First-principles data

Co1 Mo2 Ni1 in Pmmm, #47; PW91 (remark: doubtful: it includes the strain energy of another functional's geometry); formation energy: 0.0 eV per atom
D022-TiGa3, -0.8% (100) biaxial strain; DFT (PBE); theoretical band gap: 0.0 eV; vs lab value: unstrained TiGa3 (tetragonal, I4/mmm): band gap = 0 eV (a metal, no gap)
Fe4 Ge1 Mg1 O8 in F-43m, #216, NM calculation; DFT (PBEsol); density of states within about 0.4 eV of the Fermi level: 1.137 states/eV per atom
Cu3 La1 Pt2 in P6/mmm, #191, uniaxial [1-100] strain of +0.8%; r2SCAN meta-GGA; lattice constant a: 5.271 Å; lattice constant c: 4.237 Å; density: 11.79 g/cm³; mean distance to the nearest neighbour: 2.675 Å; shortest distance from Pt to its first shell of neighbours: 2.604 Å; longest distance from Pt to its first shell of neighbours: 2.610 Å
Ga3PO7 in R3m; GFN1-xTB (tight binding); volume: 12 Å³ per atom; vs lab value: volume = 10.98 Å³/atom (293 K, diffraction)
C4 Hf1 Nb2 Ti1 in C2/m, #12; MACE-MPA-0 (machine-learned potential); volume: 11 Å³ per atom
delafossite InAgO2 in R-3m, #166, at the lattice parameters of LuAgO2; r2SCAN meta-GGA; theoretical smallest direct gap: 1.396 eV; vs lab value: unstrained InAgO2 (3-layer polytype, R-3m): smallest direct gap = 3.0 eV (powder, diffuse reflectance)
Ta in Im-3m, #229; PET-OMAD-S (machine-learned potential); bulk modulus: 177 GPa; vs lab value: bulk modulus = 200 GPa (bcc)
PbCaRu2O6 in I-42m; DFT-LDA; volume: 11 Å³ per atom
WC-type NbN, -2.4% (10-10) biaxial strain; DFT (PBEsol); lattice constant c: 2.787 Å; density: 8.627 g/cm³; mean distance to the nearest neighbour: 2.180 Å; shortest distance from Nb to its first shell of neighbours: 2.180 Å; longest distance from Nb to its first shell of neighbours: 2.203 Å; strain normal to the (10-10) plane: 1.507 %; vs lab value: unstrained NbN (B1 (NaCl), Fm-3m): density = 8.43 g/cm³; unstrained NbN (WC type, P-6m2): a = 2.95, c = 2.772 Å (N-deficient, NbN0.80-NbN0.90)
Sn2LaNbO6 in Fm-3m; DFT (PBE); theoretical band gap: 1.3 eV
Cl1 Na1; GW (G0W0 from PBE); theoretical smallest direct gap: 8.177 eV; vs lab value: band gap = 8.5 eV
Cr2 F9 Fe1 in Cmcm, #63; r2SCAN meta-GGA; largest spin moment on one atom: 4.270 μB
Sc2 Se1 Te2 in R3m, #160; MACE-MPA-0+D3(BJ) (machine-learned potential); bulk modulus: 27 GPa
Ge1 Pb3 S1 Se2 Te1, 2D sheet; HSEsol; theoretical band gap: 1.6 eV
Bi1 Cs2 F6 Tl1 in Fm-3m, #225; DFT (PBE); hole mass (harmonic mean over directions): 0.335 m_e
Co2 Mn1 Ti1 in Fm-3m, #225; PET-OMat-S (machine-learned potential); volume: 12 Å³ per atom
cubic Laves phase HfNi2; vdW-DF-cx (remark: without LO-TO splitting); highest zone-center phonon: 375 cm⁻¹
ordered MnGa0.6Al0.4 in C2/m, #12, antiferromagnetic order between adjacent (010) planes; r2SCAN meta-GGA; theoretical band gap: 0.0 eV
Au2 Cu1 Sn3 in P63/mmc, #194, biaxially strained by -2.25% in the (0001) plane, cell otherwise fixed; r2SCAN meta-GGA; density of states within about 0.4 eV of the Fermi level: 0.315 states/eV per atom; energy relative to the unstrained cell: 15.37 meV/atom; mean in-plane stress, positive in tension: -5.137 GPa
orthorhombic PVO4 in Cmcm, #63, uniaxial [100] strain of -3.6%; PET-OMat-S (machine-learned potential) (remark: not the ground state); volume: 11 Å³ per atom; vs lab value: unstrained PVO4 (Cmcm): volume = 10.65 Å³/atom (diffraction)
Co3 Ni1 Si8 in R-3m, #166, uniaxially strained by -3% along [1-100], zero transverse strain; DFT (PBE); density of states within about 0.4 eV of the Fermi level: 0.263 states/eV per atom; energy relative to the unstrained cell: 11.05 meV/atom; uniaxial stress, positive in tension: -9.271 GPa
Pt1 S2 Se2 Ti1 in P3m1, #156, at the lattice parameters of SnPtS2Se2; PBE+D3(BJ); mean distance to the nearest neighbour: 2.506 Å; mean distance from the Ti site to its 6 nearest neighbours: 2.497 Å
nichromite (NiCr2O4); r2SCAN meta-GGA; density of states within about 0.4 eV of the Fermi level: 0.480 states/eV per atom; spin polarisation near the Fermi level: 100 %; largest spin moment on one atom: 2.840 μB; vs lab value: NiCr2O4 (Fddd): ordered moment = 1.83 μB (for Ni, 2 K, neutron powder diffraction)
Cd1 Ge1 N2 in P3m1, #156; rSCAN (remark: doubtful: it includes the strain energy of another functional's geometry); formation energy: 0.2 eV per atom
Heusler Co2FeSi; r2SCAN meta-GGA (remark: doubtful; without LO-TO splitting); highest zone-center phonon: 333 cm⁻¹
Ti2Rh in I4/mcm; revTPSS; volume: 16 Å³ per atom
Fe7 Sn4 in P-6m2, #187; r2SCAN meta-GGA; magnetic moment: 1.6 μB per atom
Cd4 S1 Se1 Te2 in P3m1, #156, +0.75% (0001) biaxial strain; r2SCAN meta-GGA; theoretical band gap: 0.6 eV
Hf1 Se8 Ti1 Zr2 in Pmm2, #25; MACE-MPA-0 (machine-learned potential); volume: 23 Å³ per atom
Ag1 Al4 Ir1 Ni2 in P4/mmm, #123; revTPSS (remark: doubtful: it includes the strain energy of another functional's geometry); formation energy: -0.5 eV per atom
Ge1 Se4 Sr3 in Pm-3m, #221; r2SCAN meta-GGA; electron effective mass: 0.16 electron masses